With DFT-PBE, we obtain for ZB InP (-2.4% uniaxial deformation along [111]) a theoretical minimum direct energy gap of 0.394 eV. In the lab, unstrained InP (zincblende, F-43m) shows a band gap of 1.29 eV (300 K).
Calculations on LiGa [Fd-3m] (-2% biaxial strain in the (001) plane) with DFT-PBEsol (remark: doubtful) yield a phonon-limited basal-plane resistivity at 300 K of 38.73 μΩ·cm, a 300 K lattice-scattering resistivity along c of 34.41 μΩ·cm, an e-ph coupling constant of 0.327 and a 300 K electron mean free path of 17.43 nm.
With DFT (LDA), we obtain for L10 TiGa [P4/mmm, tetragonal] (remark: doubtful: it includes the strain energy of another functional's geometry) an E_form of -0.55 eV atom⁻¹.
Calculations on MgGeN2 [R-3m, rhombohedral] with rev-vdW-DF2 yield a theoretical minimum direct energy gap of 2.794 eV. Measurements on MgGeN2 (Pna21) find a band gap of 4.28 eV (film, optical transmittance).